Simulation summary

Q: What does PBEsol give for an ordered Hf0.8Zr0.2C(100) slab [C2/m, monoclinic] (slab thickness = 4.7 Å)?
A: The DOS within ~0.2 eV of EF is 0.809 states/eV per atom.

Task: estimate the PBE result for a vacancy-ordered double perovskite rubidium hexachlorotellurate(111) slab (slab thickness = 6.1 Å).
Answer: IP 6.23 eV

Experiment gives Ga1.5Al0.5O3 (alloy, monoclinic beta, C2/m) a band gap of 5.15 eV (film, XPS energy loss onset).
Q: What does HSE06 give for a neutral missing Ga atom (site 2 of 3) in ordered Ga1.5Al0.5O3 [R3, rhombohedral] (supercell size: 40 atoms)?
A: The calculated widest band gap in the vicinity of the Fermi level is 3.142 eV, the calculated energy of the lowest unoccupied state relative to the highest occupied state is 1.245 eV, the total spin moment per cell is 3 μB and the largest local magnetic moment (spin contribution) is 0.631 μB.

Task: estimate the PBEsol result for a RuPt(11-20) slab [P-6m2, hexagonal] (slab thickness = 8.2 Å).
Answer: WF 5.08 eV

Q: What does r2SCAN give for ordered InP0.5As0.25Sb0.25 [Pm, monoclinic]?
A: The cell volume per atom is 28.7 Å^3/atom.

Task: estimate the PBE result for ScTiCN [R3m, rhombohedral].
Answer: cell volume per atom 10.9 Å^3/atom

Task: estimate the r²SCAN+D3(BJ) result for zinc zirconate [C2/m, monoclinic].
Answer: cell volume per atom 13.2 Å^3/atom

Q: What does HSE06 give for the (111) surface of diamond cubic Si [Fd-3m] (9.5 Å film, hydrogen-capped)?
A: The IP is 5.22 eV.

Task: estimate the PET-OMAD-S (machine-learned potential) result for rock-salt InN [Fm-3m].
Answer: Hill-averaged shear modulus GH 99.46 GPa, Hill-averaged Young's modulus 250.2 GPa, C11 270.4 GPa, C12 123.4 GPa, C44 121.8 GPa and Poisson's ratio (Voigt–Reuss–Hill average) 0.258

Task: estimate the PBEsol result for an orthorhombic indium monosulfide(010) slab (slab thickness = 5.3 Å).
Answer: WF 4.55 eV

Q: What does MACE-MPA-0 (machine-learned potential) give for a Cu-on-Li substitution in Li3NbS4 [P-43m, cubic] (sublattice concentration 1/12)?
A: The energy of substitution is 1.57 eV.

Q: What does WC give for ordered In0.5Ga0.5P0.5Sb0.25As0.25 [Cm, monoclinic]?
A: The E_form is -0.16 eV per atom.